Computed values

MgSc$_{4}$In$_{2}$HfO$_{12}$ (space group C2, no. 5); DFT (PBE) (remark: doubtful); hole effective mass (harmonic mean over directions) 2.671 m₀
NaHg2, (10-10) film, about 14 Å thick, with Ag for the outermost Hg; DFT (PBEsol) (remark: doubtful); average DOS within approximately ±0.2 eV of the Fermi level 0.395 states/eV per atom
K$_{2}$Pt$_{4}$Se$_{3}$S$_{3}$ (space group Cm, no. 8); MACE-MPA-0 (machine-learned potential); Hill shear modulus 14.35 GPa; isotropic Young's modulus in the Voigt–Reuss–Hill (VRH) scheme 36.87 GPa
Zr$_{3}$CN$_{2}$ (space group P$\bar{3}$m1, no. 164); DFT (PBEsol); lowest ω$_{opt}$(Γ) (< 0 if imaginary) 141.7 1/cm
monoclinic CaC$_{2}$-II(010) surface, 8.2 Å thick layer; r2SCAN meta-GGA; surface energy 0.96 J m-2
ScZnAlO$_{4}$ (space group R3m, no. 160), In substitutional on Zn, ε$_{biaxial}$ = -3%, strain plane (0001) in the ordered-cell basis, doping level 1/4; PET-OMat-S (machine-learned potential); ΔE$_{sub}$ 1.72 eV
Heusler FeCo$_{2}$Ge(110) surface (space group Fm$\bar{3}$m, no. 225), 6.0 Å thick layer; DFT (PBEsol); average nearest-neighbor distance 2.392 Å; vertical distance between the film's topmost and bottommost nuclei 4.242 Å; shortest interatomic distance d$_{min}$ 2.345 Å
wurtzite InP; r2SCAN meta-GGA; average volume per atom 25.7 A^3/atom; vs experimental value: InP (F-43m): volume 25.27 Å³/atom (diffraction)